| Crystal | Space group | Case | Method | Remark | Average volume per atom [Å3/atom] | measured |
|---|---|---|---|---|---|---|
| orthorhombic BaMnN3 | Cmcm, No. 63 | - | r²SCAN | - | 14.6 | - |
| trigonal MgGeSe2 | P-3m1, No. 164 | - | GGA-PBEsol | - | 21.5 | - |
| monoclinic CdZn3S3Te | Cm, No. 8 | +1.5% uniaxial deformation along [100] | PET-OMAD-S (machine-learned potential) | - | 22.7 | - |
| CaSc2ZrO6 | R3 | at 7.5 GPa | r2SCAN+D3(BJ) | - | 11.9 | - |
| cubic AlN | F-43m, No. 216 | - | LDA | - | 10.3 | AlN (P63mc): volume 10.43 Å³/atom (diffraction) |
| cubic Hf3N4 | - | +3% uniaxial deformation along [110] | PET-OMAD-S (machine-learned potential) | - | 10.6 | unstrained Hf3N4 (I-43d): volume 10.75 Å³/atom (diffraction) |
| cubic VRu2Mg | Fm-3m, No. 225 | P = 10 GPa | r²SCAN | - | 13.2 | - |
| hexagonal HfN | P-62m, No. 189 | - | WC | - | 12.6 | HfN (Fm-3m): volume 11.53 Å³/atom (diffraction) |
| tetragonal PtNi2Ga3 | P4/mmm, No. 123 | - | HSE | - | 12.9 | - |
| ZrAgInSn | Pmmm | - | GGA-PBEsol | - | 20.4 | - |
| ScAg3As2O8 | C2/m | +3% uniaxial strain along [010] | GGA-PBEsol | - | 13.3 | - |
| trigonal AlLaNi2As2 | P-3m1, No. 164 | - | SevenNet-0 (machine-learned potential) | - | 16.9 | - |
| AlBNP | Pmm2 | +2.4% uniaxial strain along [001] | PET-MAD-S 1.6 (machine-learned potential) | doubtful: it relaxed to a cell whose proportions differ from the given one's by over 8% | 11.3 | - |
| tetragonal Rb4Li4TeSe3 | I4mm, No. 107 | - | mBEEF | - | 28.1 | - |
| D019 Fe3Ga | P63/mmc, No. 194 | +0.8% uniaxial deformation along [0001] | LDA | - | 11.0 | unstrained Fe3Ga (Pm-3m): volume 12.67 Å³/atom (diffraction) |
| Y2ZrP3 | I4/mmm | -0.5% biaxial strain in the (001) plane | GGA-PBEsol | - | 20.2 | - |
| orthorhombic IrRh3 | Pmmm, No. 47 | - | r2SCAN+SOC | - | 13.8 | - |
| trigonal InGa2PSb2 | P3m1, No. 156 | P = 6 GPa | rMS-RPBEl | - | 25.8 | - |
| orthorhombic Be2Cd2STe3 | Pmm2, No. 25 | - | r²SCAN | - | 26.1 | - |
| Sr2CaSnTe4 | P2/m | - | WC | - | 33.9 | - |
| hexagonal NaIO3 | P63, No. 173 | - | vdW-DF3-opt2 | - | 16.0 | NaIO3 (Pna21): volume 14.94 Å³/atom (diffraction) |
| monoclinic HfSnS4 | Cm, No. 8 | - | vdW-DF3-opt1 | - | 22.5 | - |
| monoclinic Sn4SiGe3 | Cm, No. 8 | -0.5% uniaxial deformation along [001] | r²SCAN | - | 28.3 | - |
| fluorite-type SrBr2 | - | - | optB88-vdW | - | 33.9 | SrBr2 (P4/n): volume 32.22 Å³/atom (diffraction) |